DFT results

| Crystal | Space group | Method | V/N [A^3/atom] | experiment |
|---|---|---|---|---|
| Al3InP4 | Cm | DFT-PBE | 22.1 | - |
| ZrNF | F-43m | AM05 | 11.5 | - |
| GeSi3O8 | C2/m | DFT-PBEsol | 8.3 | - |
| AlAgO2 | C2/m | r2SCAN+D4 | 10.3 | AlAgO2 (P63/mmc): volume = 11.09 Å³/atom (diffraction) |